Calculations on Ba₆ZrO₈ (Fm-3m) with SevenNet-l3i5 (machine-learned potential) yield an average volume per atom of 21.6 Å³/atom. With r²SCAN, we obtain for HfGeSi2O8 (P3) (-0.8% biaxial strain in the (0001) plane) an average volume per atom of 18.3 Å³/atom. Calculations on Mg₂SnSiN₄ (I-4) (-1.5% isotropic strain within the (001) plane) with vdW-DF2 yield an average volume per atom of 12.7 Å³/atom. With r²SCAN, we obtain for WMo₃VC₅ (Amm2) (uniaxial strain ε = -1% along [001]) an average volume per atom of 10.1 Å³/atom. Calculations on SnReS₄ (Pmma) with GGA-PBEsol (remark: doubtful: the cells may differ in a second way, such as a distortion that only some of them made, so their differences needn't come from the stated change) yield an average volume per atom of 19.6 Å³/atom. With r2SCAN+rVV10, we obtain for K2TiN2 (P-3m1) (-2.4% biaxial strain in the (0001) plane) an average volume per atom of 17.4 Å³/atom. Calculations on AgInSe₂ (R-3m) with GGA-PBEsol yield an average volume per atom of 21.7 Å³/atom. Experimentally, AgInSe2 (I-42d) has a volume of 27.00 Å³/atom (diffraction). With GGA-PBEsol, we obtain for La₂YBiTe₂ (Imm2) (uniaxial strain ε = +2.4% along [001]) an average volume per atom of 32.2 Å³/atom.